{"formula": "monoclinic SnSi4CGe4", "sg": "Cm", "case": "+1.6% (001) biaxial strain", "xc": "DFT (r2SCAN)", "distance from tin to the furthest atom in its first coordination sphere [angstrom]": 2.259, "out-of-plane strain normal to (001) [%]": -0.915}
{"formula": "AcN", "sg": "P63mc", "case": "-0.75% biaxial strain in the (0001) plane", "xc": "DFT (r2SCAN)", "lowest zone-center optical phonon frequency (negative if imaginary) [cm-1]": 61.57}
{"formula": "c-BP", "experiment": "bulk modulus 174 GPa (zinc blende, powder, 300 K, XRD in diamond anvil cell)", "xc": "r2SCAN+rVV10", "compression modulus [GPa]": 171}
{"formula": "PdCoSn2Sb4", "sg": "C2/m", "xc": "DFT-PBE", "cell volume per atom [Å³ per atom]": 25}
{"formula": "CSi3", "sg": "P3m1", "xc": "DFT-PBEsol", "mean density of states in a window of roughly ±0.2 eV centred on EF [states/eV per atom]": 0.245, "⟨vF⟩ [10⁵ m/s]": 5.528}
{"formula": "hexagonal Na3P", "sg": "P6_3/mmc", "xc": "HSE06@PBE", "calculated band gap [eV]": 1.2}
{"formula": "tetragonal K2TaSbO6", "sg": "P4/mmm", "xc": "DFT (r2SCAN)", "me* [mₑ]": 0.25}
{"formula": "hcp Cu", "experiment": "Cu (Fm-3m): longitudinal speed of sound 4760 m/s (298 K, annealed), transverse speed of sound 2325 m/s (293 K); Cu (fcc, Fm-3m): Poisson's ratio 0.35, Debye temperature 315 K (298 K)", "xc": "GFN1-xTB (tight binding)", "stiffness matrix element C44 [GPa]": 15.95, "Poisson's ratio (Hill)": 0.383, "longitudinal sound speed in the polycrystalline material [km/s]": 3.601, "speed of sound (shear waves, polycrystal) [km/s]": 1.568, "θD from elastic constants [K]": 218.7}
{"formula": "Ag3Cd", "sg": "P63/mmc", "xc": "revTPSS", "mean density of states in a window of roughly ±0.2 eV centred on EF [states/eV per atom]": 0.223}
{"formula": "TiPt4Te6Se4", "sg": "P3m1", "case": "+1.2% biaxial strain in the (0001) plane", "xc": "DFT-PBEsol", "remark": "doubtful", "mean density of states in a window of roughly ±0.4 eV centred on EF [states/eV per atom]": 0.385}
{"formula": "rhombohedral MoSeTe", "sg": "R3m", "case": "shear strain of +4.5% between the [1-100] and [0001] directions", "xc": "PW91", "remark": "doubtful", "me* [mₑ]": 0.53}
{"formula": "orthorhombic Cu6AlGe", "sg": "Pmm2", "xc": "vdW-DF-cx", "mean density of states in a window of roughly ±0.2 eV centred on EF [states/eV per atom]": 0.278}
{"formula": "monoclinic MnFePd3Co3", "sg": "P2/m", "case": "+4.5% (010) biaxial strain", "xc": "DFT-PBEsol", "a-axis lattice constant [angstrom]": 5.463, "b [angstrom]": 3.453, "c lattice constant [angstrom]": 5.487, "density [g/cm3]": 9.738, "average nearest-neighbor distance [angstrom]": 2.563, "smallest first-neighbour distance of iron [angstrom]": 2.570}
{"formula": "InTe", "sg": "P63/mmc", "case": "+1.6% uniaxial strain along [11-20], other dimensions held", "xc": "PBE+D3(BJ)", "remark": "without LO-TO splitting", "ω_max(Γ) [cm-1]": 200}
{"formula": "chalcopyrite LiGaTe2", "xc": "DFT-PBEsol", "harmonic mean of the directional hole effective masses [mₑ]": 0.328}
{"formula": "CsCl-type YCu", "xc": "DFT-PBEsol", "remark": "doubtful", "mean density of states in a window of roughly ±0.2 eV centred on EF [states/eV per atom]": 0.564, "⟨vF⟩ [10⁵ m/s]": 6.009}